## Ta2O5 (Pmmn, no. 59), under an applied pressure of 3 GPa
GGA-PBE results
average high-frequency dielectric constant: 5.404
n_avg (long-wavelength limit, mean over directions): 2.325
experimental value: Ta2O5 (phase not stated) at ambient pressure: electronic permittivity 4.84 (from refractive index squared), refractive index 2.24 (single crystal, at 514.5 nm)

## NiIn2S4 (Fd-3m, no. 227)
PET-OMat-S (machine-learned potential) results
aggregate compressional wave velocity VP: 4.445 km s⁻¹
isotropic aggregate VS: 1.975 km s⁻¹
θD from elastic constants: 240.7 K

## YCrO4 (I41/a), +1% biaxial strain in the (001) plane
PET-OMat-S (machine-learned potential) results
mean atomic volume: 12.2 Å^3/atom
experimental value: unstrained YCrO4 (I41/amd): volume 13.17 Å³/atom (diffraction)

## WMoN2 (Pmm2), -3.6% uniaxial strain along [001], other dimensions held
GGA-PBE results
average DOS within approximately ±0.2 eV of the Fermi level: 0.489 states/eV per atom
mean Fermi speed: 5.756 10⁵ m/s